We ran DFT-r2SCAN on Hf2Ni2Pd (space group I4/mmm) and found that its K0 is 172 GPa.

When Ca4Rh7Sb6 (space group Im-3m, #229) is calculated with DFT-r2SCAN, the K0 is 108 GPa.

We ran DFT-r2SCAN on RbDyHgTe3 (space group Cmcm, #63) and found that its K0 is 20 GPa.

When Sr3Ru4O12 (space group I4/mmm) is calculated with DFT-r2SCAN, the K0 is 174 GPa.

We ran r²SCAN+U on KGe2V3O9 (space group P6_3/mmc, #194) and found that its K0 is 105 GPa.

As measured, LuVO4 (I41/amd) has a bulk modulus of 147 GPa (powder, high-pressure X-ray diffraction in methanol-ethanol). We ran r²SCAN+rVV10 on zircon-type LuVO4 (space group I41/amd) and found that its K0 is 156 GPa.

In the lab, MgScAlO4 (rhombohedral YbFe2O4-type layered, R-3m) shows a bulk modulus of 143 GPa (300 K, high-pressure synchrotron powder XRD). We ran r²SCAN+rVV10 on MgScAlO4 (space group R3m, #160) and found that its K0 is 183 GPa.

When Bi2GeTe4 (space group R-3m, #166) is calculated with r²SCAN+rVV10, the K0 is 32 GPa.